DFT results

Within SOGGA11, MoWY₂Si₂C (space group Cm) (-2% [001] uniaxial strain) is found to have a volume of 17.8 Å³/atom.
Within r2SCAN+rVV10, ReRbCsO₄ (space group I-4) is found to have a magnetic moment of 0.14 Bohr magnetons per atom.
Within SevenNet-0 (machine-learned potential), hcp Hf (space group P63/mmc) is found to have a volume of 22.5 Å³/atom. Measurements on it find a volume of 22.35 Å³/atom (diffraction).
Within PBEsol, beta-V₂Mg₂O₇ (biaxially strained by +3% in the (001) plane, cell otherwise fixed) is found to have a strain energy of 13.44 meV atom⁻¹ and a half-trace of the in-plane stress tensor (compression negative) of 5.401 GPa.
Within r2SCAN, GaZr₄Si (space group I422) is found to have an E_f of -0.69 eV atom⁻¹.
Cd₆ZnBa (space group P4/mmm) (under biaxial strain of +1% in the (110) plane) was studied in HSE06, where its calculated bandgap energy equals 0.00 eV.
WAs (space group Cmcm) (under biaxial strain of +3% in the (001) plane) was studied in r2SCAN, where its longest As–neighbour distance in the first coordination sphere equals 2.926 Å and its out-of-plane strain normal to (001) equals -3.582 %.
Within HSE06, chalcopyrite ZnSiP2 (space group I-42d) (+1.6% biaxial strain in the (001) plane, other dimensions held) is found to have a ⟨d_NN⟩ of 2.308 Å, a shortest P nearest-neighbour distance of 2.273 Å and a longest P–neighbour distance in the first coordination sphere of 2.412 Å.
Within MACE-MPA-0 (machine-learned potential), RhAgSe₂ (space group R-3m) is found to have a single-crystal elastic constant C11 of 90.36 GPa, a single-crystal elastic constant C12 of 59.72 GPa, a single-crystal elastic constant C13 of 52.02 GPa, a single-crystal elastic constant C33 of 69.06 GPa and a single-crystal elastic constant C44 of -7.28 GPa.
Within HSE06, murdochite-type MnMg₆O₈ (+1% [001] uniaxial strain) is found to have a magnetic moment of 0.20 Bohr magnetons per atom.
Within mBEEF, Ruddlesden–Popper Cr₃Sr₄O₁₀ (under biaxial strain of +1.6% in the (001) plane) (remark: not the ground state) is found to have an electronic DOS in a window of about ±0.4 eV centered on the Fermi energy of 0.443 states/eV per atom, a spin polarization near E_F of 99.56 % and a maximum atom-resolved spin moment of 2.133 μB.
Within HLE17, HfSn₃S₃Se₅ (space group P3m1) is found to have a photon energy at which the absorption coefficient reaches 10 μm⁻¹ of 1.996 eV, a R at 589 nm of 32.54 %, a real refractive index (589 nm) of 3.560, a k (589 nm) of 0.562, a real refractive index (193 nm) of 2.027 and a k (193 nm) of 2.224.
Within r2SCAN, Ba5Ga5Sn (space group P-6m2) (+3.6% biaxial strain in the (0001) plane, other dimensions held) is found to have an electronic DOS in a window of about ±0.4 eV centered on the Fermi energy of 0.373 states/eV per atom, a strain energy of 15.13 meV atom⁻¹ and a half-trace of the in-plane stress tensor (compression negative) of 1.518 GPa.
Within vdW-DF-cx, C₈H₈OS₂ (space group P-1) (remark: doubtful: the cell may not be fully relaxed) is found to have a calculated bandgap energy of 2.02 eV.
CuNi₂Co₃ (space group P3m1) was studied in r2SCAN (remark: doubtful: it includes the strain energy of another functional's geometry), where its E_f equals 0.03 eV atom⁻¹.
Mg2C3 (space group Pnnm) was studied in PBEsol, where its E_f equals 0.17 eV atom⁻¹. When it is measured, the formation enthalpy is 79.5 kJ/mol (quoted from the NIST-JANAF tables).
Within PBEsol, ordered Cd₀.₃₇₅Zn₀.₆₂₅Te (space group R3m) (under 1.5 GPa pressure) is found to have a calculated min. direct gap of 0.823 eV.
Within MACE-MPA-0 (machine-learned potential), Al₄CoRu₃ (space group I4/mmm) is found to have a volume of 13.2 Å³/atom.
C₂₄H₁₂B₂N₄S₄ (space group P-1) (under 1 GPa pressure) was studied in HSE06+D3(BJ), where its calculated min. direct gap equals 1.250 eV.
C10H16O5 (space group P1) (at 2 GPa) was studied in HSE06+D3, where its volume equals 7.3 Å³/atom.
Within MACE-MPA-0 (machine-learned potential), BiTi₇ (space group I4/mmm) (under biaxial strain of +3% in the (110) plane) is found to have a strain energy of 21.69 meV atom⁻¹ and a half-trace of the in-plane stress tensor (compression negative) of 6.098 GPa.
Within LDA, InFe₂Hf (space group P4/mmm) is found to have a wavenumber of the lowest-lying optical phonon at the Brillouin zone centre (negative if imaginary) of 117.2 cm⁻¹.
Within PBEsol, In7NAs6 (space group R3m) (-1.6% biaxial strain in the (0001) plane) is found to have a strain energy of 5.021 meV atom⁻¹ and a half-trace of the in-plane stress tensor (compression negative) of -1.897 GPa.
Co4Zn3Sn (space group I4/mmm) was studied in LDA, where its volume equals 11.7 Å³/atom.